Calculated properties

GAM predicts that monoclinic Al1 La1 O3 (space group P21/m, no. 11) has a bulk elastic modulus of 107 GPa. Experimentally, Al1 La1 O3 (rhombohedral perovskite, R-3c) has a bulk modulus of 177 GPa (XRD).
PBEsol predicts that tetragonal O7 Ru2 Sr3 (space group I4/mmm, no. 139) has a D(E) averaged from about 0.4 eV below to about 0.4 eV above E_F of 0.472 states/eV per atom and a spin polarisation in the vicinity of the Fermi level of -14.25 %.
PBEsol gives tetragonal β-Bi2O3 (+0.5% (001) biaxial strain) a calculated E_g^dir of 1.390 eV. Measurements on unstrained Bi2O3 (β, tetragonal, P-421c) find a band gap of 2.58 eV.
PBEsol predicts that rhombohedral Li6 Ni1 (space group R-3m, no. 166) has a volume per atom of 15.7 Å³/atom.
PET-OMAD-S (machine-learned potential) gives PdGe (space group F-43m) a ΔH_f of 0.07 eV atom⁻¹.
optB88-vdW gives trigonal As2 Bi2 Hf3 Sc1 (space group P3m1, no. 156) a ΔH_f of -0.75 eV atom⁻¹.
HSE06 predicts that hexagonal C1 Ta1 Ti2 (space group P63/mmc, no. 194) (at 10 GPa) has a calculated electronic band gap of 0.00 eV.
r²SCAN gives monoclinic C2 Nb1 Ta1 (space group C2/m, no. 12) (R-3m-type ordering) a calculated electronic band gap of 0.00 eV.
HSE06+BSE gives Mg2PbZnSe4 (space group Pm) a median optical excitation energy of 4.459 eV.
OFR2 predicts that orthorhombic Au1 Nb3 Ta2 (space group Cmmm, no. 65) has a ΔH_f of -0.04 eV atom⁻¹.
PBEsol predicts that CdZnSeTe (space group R3m) has a lowest q = 0 optical phonon frequency ν_opt (minus sign if imaginary) of 35.36 cm⁻¹.
MACE-MPA-0 (machine-learned potential) predicts that trigonal Ag1 Al5 Cu1 Pt1 (space group P3m1, no. 156) has a ΔH_f of -0.32 eV atom⁻¹.
PBEsol+D3(BJ) predicts that trigonal Al1 As1 Ga1 P1 (space group P3m1, no. 156) (+1.5% (0001) biaxial strain) has an effective mass of electrons of 0.11 m_e.
HSE06+D3 gives body-centered cubic Ar (at 6 GPa) a calculated electronic band gap of 11.04 eV. Measurements on Ar (solid) at ambient pressure find a band gap of 14.2 eV (between occupied and unoccupied single-particle bands).
r²SCAN predicts that hexagonal Al2 Cu1 In1 O4 (space group P-6m2, no. 187) (under uniaxial strain of -2.25% in the [11-20] direction) (remark: without LO-TO splitting) has a highest Γ-point phonon frequency of 819 cm⁻¹.
PBEsol+DMFT gives BaVO3 (space group P-3m1) a maximum long-time d-shell magnetic moment in the paramagnetic phase of 0.909 μ_B, a largest instantaneous d-shell moment m_inst of 1.813 μ_B and an effective mass enhancement of 1.817.
r²SCAN gives Ni2Pd4Cu3Sn3 (space group P3m1) (at 4 GPa) an a of 4.334 Å, a lattice parameter c of 10.64 Å, a mass density of 10.46 g/cm3, a mean NN distance of 2.566 Å, a shortest Pd–X distance (X in the first shell) of 2.561 Å and a longest Pd bond length in the first coordination shell of 3.235 Å.
r²SCAN gives rhombohedral Cd1 I6 K2 Sn1 (space group R3, no. 146) (-1% (0001) biaxial strain) an effective mass of electrons of 0.36 m_e.
r²SCAN predicts that rock-salt ZnTe has a D(E) averaged from about 0.2 eV below to about 0.2 eV above E_F of 0.470 states/eV per atom, an average Fermi velocity of 6.049 10⁵ m/s and an energy relative to the P63/mmc phase of 115.3 meV atom⁻¹.
r²SCAN predicts that triclinic Cs2 H2 S1 Se1 (space group P-1, no. 2) (P-1 configuration, 100% heteroatomic pairs) (remark: doubtful) has a m_h* (harmonic average over directions) of 1.175 m_e.
PBEsol gives cubic Cl1 F1 H8 N2 (space group F-43m, no. 216) (at 7.5 GPa) a volume per atom of 6.5 Å³/atom.
HSE12s gives monoclinic C2 Mg1 N2 Se2 (space group P21/c, no. 14) a calculated electronic band gap of 4.04 eV.
revM11 predicts that tetragonal Cs2 Na1 O4 Sb1 (space group I-4, no. 82) (at 2 GPa) has a calculated E_g^dir of 9.939 eV.
r²SCAN-L gives rhombohedral Ga1 In3 Se4 (space group R3m, no. 160) (+2% (0001) biaxial strain) a calculated electronic band gap of 0.43 eV.
LDA predicts that rhombohedral Al1 In1 Te3 (space group R3m, no. 160) has a calculated E_g^dir of 0.890 eV.
HSE12s gives monoclinic Ni2 Sc1 Y5 Zn4 (space group C2/m, no. 12) (+3% (001) biaxial strain) a calculated electronic band gap of 0.00 eV.
GAM gives rhombohedral Sr4 Te3 (space group R-3m, no. 166) (under uniaxial strain of -1.6% in the [1-100] direction) a volume per atom of 43.0 Å³/atom.
PBEsol predicts that hexagonal Al1 C2 Ge1 Nb4 (space group P-6m2, no. 187) has a ΔH_f of -0.60 eV atom⁻¹.
PBEsol predicts that tetragonal Ga2 S1 Te1 (space group P4/mmm, no. 123) (remark: without LO-TO splitting) has a highest Γ-point phonon frequency of 199 cm⁻¹.
PET-OMat-S (machine-learned potential) predicts that CaZrSeO6 (space group P312) (remark: without LO-TO splitting) has a highest Γ-point phonon frequency of 657 cm⁻¹.
PBEsol predicts that Mo4IrRhNi2 (space group P4/mmm) has an elastic stiffness c33 of 426.5 GPa, an elastic stiffness c44 of 165.2 GPa, a VRH Poisson's ratio of 0.312, a polycrystalline longitudinal sound velocity of 6.113 km s⁻¹, a shear sound speed (polycrystalline) of 3.195 km s⁻¹ and a Debye temperature (elastic) of 445.7 K.
SCAN predicts that chalcopyrite CuAlSe2 has a volume per atom of 21.4 Å³/atom. As measured, CuAlSe2 (I-42d) has a volume of 21.54 Å³/atom (diffraction).